DFT results

r2SCAN run on Nb2Se3 (P2_1/m, no. 11) finished: V/N = 20.6 Å3/atom; vs experimental value: volume 20.02 Å³/atom (diffraction)
r2SCAN+rVV10 run on Ge7Sb2Te10 (R3m), no spin finished: theoretical density = 6.19 g/cc, cohesion energy = 3.14 eV atom⁻¹, total density of states (TDOS) at EF = 0.148 per eV per atom; vs experimental value: Ge7Sb2Te10 (cubic, Fm-3m): density 6.262 g/cm³ (quenched metastable high-temperature phase, X-ray density)
r2SCAN+rVV10 run on GaZn2CuTe4 (I-42m, no. 121) finished: static relative permittivity εr screening a point charge = 11.5
an optimally tuned hybrid with spin-orbit coupling run on Cu2Ba2O3 (C2/m, no. 12) finished: computed VBM–CBM gap = 4.34 eV
r2SCAN run on Pt5Ni7 (P2, no. 3) finished: compression modulus = 218 GPa
r2SCAN+rVV10 run on Sn2Zn2SbAs3 (C2, no. 5) finished: G = 33 GPa, elastic modulus = 84 GPa
r2SCAN+rVV10 run on PdSnSe2 (C2/m) finished: heat of formation = -0.29 eV atom⁻¹
HSE06 run on In6Ca2BaO12 (P-6, no. 174) finished: computed minimum direct energy gap = 3.62 eV, computed band gap with SOC = 3.61 eV
r2SCAN+rVV10 run on inverse perovskite InLa3O finished: αV/3 at 300 K (r2SCAN, full QHA) = 10.4 ×10⁻⁶ K⁻¹, absolute ratio of negative- to positive-Grüneisen mode contributions to thermal expansion at 300 K, calculated with r²SCAN = 0.00 %
r2SCAN run on GaNi2Ti2 (P4_2/mnm, no. 136) finished: compression modulus = 164 GPa
r2SCAN run on Be3Nb2Si (Fmmm, no. 69) finished: theoretical density = 5.49 g/cc, energy relative to the most stable decomposition products = 39 meV/atom, cohesion energy = 5.27 eV atom⁻¹, total density of states (TDOS) at EF = 0.20 per eV per atom
r2SCAN run on GaNi3Nb2 (P6_3/mmc, no. 194) finished: V/N = 13.3 Å3/atom
r2SCAN+rVV10 run on Al3Ru (111) (P4_2/mnm, no. 136) finished: E_surf = 1.87 J m-2
r2SCAN run on Mn5Ge (P21/m) finished: largest site-resolved magnetic moment = 3.78 μ_B, saturation magnetic polarisation Js = 0.46 T, unsigned degree of spin polarisation at EF = 26 %, lowest energy among non-FM spin configurations, referenced to FM = -118 meV per magnetic atom
r2SCAN+rVV10 run on Ti4Sr3BaO12 (Im-3m, no. 229) finished: computed VBM–CBM gap = 2.26 eV; vs experimental value: Ba0.25Sr0.75TiO3 (alloy, Pm-3m): band gap 3.4 eV (film, UV-vis spectrophotometry)
r2SCAN run on SnGa2MgN4 (I-42m, no. 121), neutral N vacancy (V(N)) (remark: unsure) finished: total magnetic moment change ΔM upon vacancy formation = 0.00 μ_B